MnZrO3 (space group No. 148) by optB88-vdW -> highest spin magnetic moment among all atomic sites 4.392 Bohr magnetons
K2NaBi (space group No. 194), -1% equibiaxial strain in (0001) by r²SCAN-L -> computed VBM–CBM gap 0.2 eV
gamma′-GaSe, P = 1 GPa by r²SCAN+D3(BJ) -> computed VBM–CBM gap 1.3 eV; vs experiment: GaSe (layered bulk, P-6m2) at ambient pressure: band gap = 2.1 eV (photoluminescence)
α-ZnP2 (space group P43212) by EV93 -> one-third of the trace of the high-frequency dielectric tensor 8.880, zero-frequency electronic refractive index (directional average) 2.980; vs experiment: refractive index = 3.28 (single crystal, at 632.8 nm, in the basal plane, 293 K)
KNbO3 (space group Amm2), -0.8% biaxial strain in the (010) plane by MS-B86bl -> strain energy per atom 1.747 meV atom⁻¹, ⟨σ∥⟩ (tension positive) -2.284 GPa
LaZnPO (space group No. 166) by DFT-PBEsol -> hole conductivity effective mass (directional harmonic mean) 0.414 m_0, Voigt–Reuss–Hill shear modulus 53.11 GPa, E_Hill 135.6 GPa, elastic constant C11 184.8 GPa, elastic constant C12 72.34 GPa
MgZr3Ir2NiAl2 (space group Amm2) by DFT-PBEsol -> near-Fermi-level density of states (DOS, window half-width ≈ 0.2 eV) 0.643 states/eV per atom, Voigt–Reuss–Hill shear modulus 62.79 GPa, E_Hill 165.3 GPa, ν (Hill average) 0.317, longitudinal sound speed in the polycrystalline material 5.193 km/s, shear sound speed (polycrystalline) 2.691 km/s
ordered KSn0.5Ge0.5Br3 (space group No. 146) by SCAN+rVV10 -> computed VBM–CBM gap 1.2 eV